[r²SCAN] La2BiAlO6 [P4/mmm, #123] (remark: doubtful: it includes the strain energy of another functional's geometry): formation energy per atom = -2.60 eV per atom
[PBE] YPtSn2 [P4/mmm]: second-order elastic constant C33 = 115.3 GPa, second-order elastic constant C44 = 31.15 GPa, Voigt-Reuss-Hill Poisson ratio ν_VRH = 0.370, polycrystalline longitudinal elastic wave velocity v_l = 3.508 km/s, shear sound speed (polycrystalline) = 1.591 km/s, elastic Debye temperature θ_D = 188.9 K
[MACE-MPA-0 (machine-learned potential)] Li4NbCu3O8 [C2/m], +1.5% biaxial strain in the (001) plane: cell volume per atom = 10.2 Å³ per atom
[r²SCAN] BN, freestanding sheet, uniaxial ε = +2.4% along the shortest lattice translation: frequency of the lowest Γ-point optical mode (negative values denote imaginary frequencies) = 830.6 1/cm
[LDA] MgO [Fm-3m, #225]: formation energy per atom = -3.06 eV per atom; vs expt.: formation enthalpy -601.6 kJ/mol
[CHGNet 0.3.0+D3(BJ) (machine-learned potential)] fluorite CeO2, +1% isotropic strain within the (111) plane: energy relative to the unstrained structure = 1.506 meV/atom, average in-plane stress (tensile positive) = 1.903 GPa
[PBEsol] Pb3Ti2SnO9 [P4/mmm, #123], external pressure of 3 GPa: cell volume per atom = 12.4 Å³ per atom
[PBEsol] ordered In0.125Al0.875N [P3m1, #156]: hole conductivity effective mass (directional harmonic mean) = 0.796 mₑ
[PBE] WSe2, freestanding sheet: average in-plane Young's modulus of the sheet = 116.0 N/m
[PBE0@PBE] ordered Sb2Se2.5S0.5, freestanding sheet: calculated E_gap = 2.16 eV
[PET-OMat-S (machine-learned potential)] AuCu I: formation energy per atom = -0.07 eV per atom; vs expt.: formation enthalpy -18 kJ/mol, or -0.0932 eV per atom (at 320 K, by liquid tin solution calorimetry)
[PBEsol] Sc5Al3N8 [P-6m2], P-6m2 order with 75% unlike pairs: cell volume per atom = 12.0 Å³ per atom